First-principles data

HSE06+D3 run on layered perovskite Sr2RuO4 [I4/mmm] finished: calculated min. direct gap = 1.64 eV
DFT-PBEsol run on 7M weberite calcium pyrotantalate finished: calculated min. direct gap = 3.49 eV
HSEsol run on neodymium gallate (NdGaO₃) [Pnma] (remark: 4f levels left out) finished: calculated min. direct gap = 5.91 eV [experiment: smallest direct gap 6.29 eV (generalized ellipsometry)]
HSE06+D3 run on beta-gallium(III) selenide finished: calculated min. direct gap = 2.19 eV [experiment: band gap 1.98 eV (β, 300 K, electrical)]